{"formula": "KLaSn2O6", "sg": "#38", "xc": "HSE06@PBE", "calculated band gap [eV]": 2.7}
{"formula": "LiH2N", "sg": "#138", "xc": "HSEsol", "calculated direct band gap [eV]": 4.854}
{"formula": "KAgBr2", "sg": "#164", "xc": "PBE0", "calculated band gap [eV]": 3.8}
{"formula": "PtInAl", "sg": "#216", "case": "+2.4% biaxial strain in the (001) plane", "xc": "r2SCAN", "cell volume per atom [A^3/atom]": 20}
{"formula": "I-AuBr", "sg": "I41/amd", "xc": "PBE+D3(BJ)", "unit-cell edge length a [Å]": 7.020, "calculated density [g/cc]": 8.228, "expt.": "a = 6.94, c = 9.252 Å (diffraction); AuBr (phase not stated): density 7.9 g/cm³"}
{"formula": "FeCoPtNi", "sg": "#47", "case": "+1.6% biaxial strain in the (010) plane, other dimensions held", "xc": "LDA", "magnetic moment per atom [μ_B/atom]": 1.4, "expt.": "unstrained FeCoPtNi (alloy, Fm-3m): saturation moment per atom 1.452 μB (50 K, isothermal magnetization)"}
{"formula": "Mn2OS", "sg": "#166", "case": "no spin", "xc": "LDA", "cell volume per atom [A^3/atom]": 9}
{"formula": "Ni2Cu2In3Sn", "sg": "Pmm2", "xc": "PBE", "E_f [eV atom⁻¹]": 0.0}